Simulation summary

orthorhombic GaInP₂ in No. 26, (010) slab, film 13.9 angstroms in thickness by PET-MAD-S 1.6 (machine-learned potential) -> γ_surf 0.71 J m-2
monoclinic VMg₂O₃ in No. 12 by PBEsol+U -> maximum site-projected spin moment 2.551 Bohr magnetons
trigonal GaIn₅TeSe₅ in No. 156, neutral hydrogen interstitial defect, 36-atom cell, chemical potentials of the pure elements by r2SCAN+rVV10 (remark: doubtful: it includes the strain energy of another functional's geometry) -> E_form 1.87 eV
orthorhombic Al₄InP₄As in No. 44, (010) slab, film 7.9 angstroms in thickness by HSEsol+SOC (remark: doubtful: it includes the strain energy of another functional's geometry) -> γ_surf 0.93 J m-2
cubic antiperovskite Ca₃GeO, tantalum-for-calcium substitution, on 1 of 24 sublattice sites by r2SCAN+D3(BJ)-ATM -> net spin magnetic moment per cell 3.071 Bohr magnetons, maximum site-projected spin moment 1.379 Bohr magnetons
CoPtZn2 in Fm-3m, (110) surface, 10.4 Å film by HSE03 -> mean density of states in a window of roughly ±0.2 eV centred on EF 0.303 states/eV per atom, degree of spin polarisation around EF -17.05 %, maximum site-projected spin moment 1.958 Bohr magnetons
aragonite CaCO₃, (001) slab, film 15.9 angstroms in thickness by HISS -> computed smallest direct gap 6.370 eV
α-Ta₂C by HSE12s -> mean density of states in a window of roughly ±0.4 eV centred on EF 0.210 states/eV per atom
orthorhombic Al₂ZnPt₃Zr₃ in No. 38 by HSE06 hybrid DFT -> computed VBM–CBM gap 0.00 eV
CaY2Cu in P4/mmm, Zn substituting for Cu, 1 in 8 by r2SCAN meta-GGA -> length of lattice vector a 3.552 Å, cell length c 9.298 Å, avg. dopant–NN distance (8 neighbors) 3.034 Å, relative change in volume per atom 0.461 %
tetragonal Al₁₀Cu₂MoW₃ in No. 123, lead-for-aluminum substitution (next to 6 Al, 2 Cu, 1 Mo and 3 W), on 1 of 20 sublattice sites by DFT (PBEsol) -> substitution energy 2.48 eV
trigonal Ga₂Co₂Ge in No. 164, silicon-for-gallium substitution, on 1 of 12 sublattice sites by r2SCAN meta-GGA -> mean density of states in a window of roughly ±0.4 eV centred on EF 0.574 states/eV per atom
trigonal Cd₂NaKSb₂ in No. 164, cesium-for-potassium substitution, on 1 of 4 sublattice sites by r2SCAN+D3(BJ)-ATM+SOC (remark: doubtful: it includes the strain energy of another functional's geometry) -> substitution energy -0.05 eV
rhombohedral Zn₂Au₄ScMg in No. 166, neutral magnesium-on-zinc antisite defect, 32-atom cell, chemical potentials of the pure elements by OFR2 (remark: doubtful: it includes the strain energy of another functional's geometry) -> E_form -0.64 eV
tetragonal CdAg₂SiS₄ in No. 121, (100) slab, film 11.0 angstroms in thickness by r2SCAN meta-GGA -> computed smallest direct gap 1.607 eV; vs experiment: bulk CdAg2SiS4 (Pmn21): band gap 2.56 eV (powder, diffuse reflectance)
tetragonal UPS in No. 129 by rVV10 -> mean density of states in a window of roughly ±0.4 eV centred on EF 1.374 states/eV per atom, degree of spin polarisation around EF 79.96 %, maximum site-projected spin moment 2.236 Bohr magnetons; vs experiment: ordered moment 1.6 μB (ZrSiS type, for U)